{"compound": "cubic Li2PdAl", "space_group": "F-43m, cubic", "method": "vdW-DF2", "remark": "without LO-TO splitting", "top zone-centre optical mode [cm⁻¹]": 399}
{"compound": "rhombohedral Hf3Zr3AlGe", "space_group": "R-3, rhombohedral", "method": "SevenNet-l3i5 (machine-learned potential)", "compression modulus [GPa]": 108}
{"compound": "hexagonal Sc2GaN3", "space_group": "P-6m2, hexagonal", "method": "DFT-PBEsol", "compression modulus [GPa]": 172}
{"compound": "monoclinic KFeSe2", "space_group": "C2/c, monoclinic", "experiment": "ordered moment = 3 μB (for Fe, moment perpendicular to chain)", "method": "DFT-HSE06", "theoretical lowest direct band-gap energy E_dir [eV]": 2.098, "largest atomic spin magnetic moment [Bohr magnetons]": 3.515}
{"compound": "monoclinic ordered In2S1.5Te1.5", "space_group": "Cm, monoclinic", "system": "ε_biax = -2% in the (100) plane", "method": "PBE+D3(BJ)", "total energy per atom referenced to zero strain [meV/atom]": 6.035, "average of the two in-plane principal stresses (tension taken as positive) [GPa]": -1.644}
{"compound": "InGaSSe", "space_group": "P-6m2", "method": "DFT (LDA)", "formation enthalpy [eV per atom]": -0.54}
{"compound": "cubic perovskite CaSnO3", "space_group": "Pm-3m", "method": "DFT-r2SCAN", "remark": "doubtful", "lowest Γ-point phonon frequency excluding acoustic modes (imaginary reported as negative) [cm⁻¹]": -127.5}
{"compound": "monoclinic ordered GeS0.5Se0.5", "space_group": "P21/m, monoclinic", "system": "+1.5% uniaxial deformation along [010]", "experiment": "unstrained GeS0.5Se0.5 (alloy, Pnma): smallest direct gap = 1.38 eV (polarised absorption and photoreflectance)", "method": "DFT (LDA)", "theoretical lowest direct band-gap energy E_dir [eV]": 0.684}